Within PBE, CoPt3Al2 (Pmma) is found to have a length of lattice vector a of 15.96 Å, a unit-cell edge length b of 3.969 Å and a unit cell dimension c of 5.357 Å.
Within HSE06, CuAlCl2Br2 (Cm) is found to have a calculated min. direct gap of 3.191 eV. As measured, CuAlCl2Br2 (alloy, P-42c) has an optical gap of 4.39 eV (diffuse reflectance onset).